Simulation summary

Within r2SCAN+rVV10, triclinic Ag1 F6 H3 [P-1] is found to have a volume of 11 Å³ per atom.
monoclinic potassium scandium uranium selenide (K2ScUSe4) [P2/m] was studied in r2SCAN+rVV10, where its volume equals 28 Å³ per atom.
trigonal intermetallic HfZr2Mn8Al [P3m1] was studied in r2SCAN, where its volume equals 16 Å³ per atom.
Within r2SCAN, tetragonal strontium palladium platinum arsenide (Sr2PdPt3As4) [P-4m2] is found to have a volume of 20 Å³ per atom.
Within r2SCAN+rVV10, trigonal rubidium indium thorium chloride (RbInThCl6) [P-31c] is found to have a volume of 35 Å³ per atom.
Within r2SCAN, monoclinic intermetallic Pd7Al3 [C2/m] is found to have a volume of 14 Å³ per atom.
MnGeTeO6 [P312] was studied in r2SCAN+U, where its volume equals 11 Å³ per atom.
tetragonal Cl4 La3 Np1 O4 [P4mm] was studied in r2SCAN+U, where its volume equals 19 Å³ per atom.
Within r2SCAN, Ti5VRu6 [Immm] is found to have a volume of 14 Å³ per atom.
Within r2SCAN, Ba2Ga5Ge [Cmcm] is found to have a volume of 25 Å³ per atom.
Within r2SCAN+U, monoclinic magnesium uranium fluoride (MgUF5) [C2/c] is found to have a volume of 16 Å³ per atom.
Within r2SCAN, Co7NiSi16 [Fm-3m] is found to have a volume of 13 Å³ per atom.
Within r2SCAN, PrGdCu2O2S2 [P4mm] is found to have a volume of 16 Å³ per atom.
Within r2SCAN, CaTiN2 [R-3m] is found to have a volume of 12 Å³ per atom. In experiments on CaTiN2 (Pmmn), the volume is 13.41 Å³/atom (293 K, diffraction).
Cu3BrF4 [C2/c] was studied in r2SCAN, where its volume equals 14 Å³ per atom.
Within r2SCAN+rVV10, C6H14Cl3N2NaO8 [P-1] is found to have a volume of 10 Å³ per atom. In the lab, C6H14Cl3N2NaO8 (P-1) shows a volume of 10.90 Å³/atom (200 K, diffraction).
Sr3Sn2 [P43212] was studied in r2SCAN, where its volume equals 35 Å³ per atom.
Within r2SCAN, tetragonal intermetallic Sc4Ru3Al [P4/mmm] is found to have a volume of 17 Å³ per atom.
tetragonal intermetallic ScPd2Cu [P4/mmm] was studied in r2SCAN, where its volume equals 15 Å³ per atom.
Within r2SCAN+U+rVV10, cubic cesium mercury manganese bromide (Cs2HgMnBr6) [Fm-3m] is found to have a volume of 32 Å³ per atom.
monoclinic lithium trifluoroberyllate [C2/c] was studied in r2SCAN, where its volume equals 9 Å³ per atom.
orthorhombic intermetallic HfRuRhZn [Pmmm] was studied in r2SCAN, where its volume equals 15 Å³ per atom.
C24H40FeN2O4 [P-1] was studied in r2SCAN+rVV10, where its volume equals 8 Å³ per atom.
Tb3CrSe6 [Pnnm] was studied in r2SCAN, where its volume equals 23 Å³ per atom. In experiments on it, the volume is 22.69 Å³/atom (153 K, diffraction).
Within r2SCAN+U, Ba3YFe2O9 [P3m1] is found to have a volume of 14 Å³ per atom.
Within r2SCAN+rVV10, trigonal francium potassium bromide (FrK2Br3) [P-3m1] is found to have a volume of 39 Å³ per atom.
cubic intermetallic NbV2W [Fm-3m] was studied in r2SCAN, where its volume equals 15 Å³ per atom.
Within r2SCAN, monoclinic B2 Ba1 Mg1 O5 [C2] is found to have a volume of 13 Å³ per atom.
Within r2SCAN, SrIrIn [Pnma] is found to have a volume of 24 Å³ per atom.
tetragonal intermetallic Fe11Co5 [P4/mmm] was studied in r2SCAN, where its volume equals 11 Å³ per atom.
Within r2SCAN, monoclinic intermetallic Zr6RuIr5 [P2/m] is found to have a volume of 18 Å³ per atom.
Within r2SCAN, tetragonal intermetallic CrFe2Ir [I4/mmm] is found to have a volume of 13 Å³ per atom.